[r2SCAN+rVV10] Ba7Bi3O2 (space group I4/mmm, #139): ΔEf = -1.73 eV/atom
[DFT-r2SCAN] vacancy-ordered double perovskite cesium platinum iodide: volume per atom = 43.0 Å3/atom; vs measured: volume 38.59 Å³/atom (diffraction)